Computed values

Crystal, Space group, System, Method, Remark, Average electron effective mass [m0], experiment
HfGeZrTiO8, I-4, +2.4% biaxial strain in the (001) plane, PBEsol, -, 2.55, -
KSrCO₃F, "P6̄m2, no. 187", uniaxial strain ε = +4.5% along [0001], r2SCAN, -, 0.62, -
ordered In₀.₅Ga₀.₅P, "P4̄m2, no. 115", -, WC, -, 0.07, "In0.5Ga0.5P (alloy, F-43m): electron mass = 0.092 m_e (film, optically detected cyclotron resonance)"
Sc₂CaHfO₆, "R3̄, no. 148", external pressure of 3 GPa, PBEsol, doubtful, 1.40, -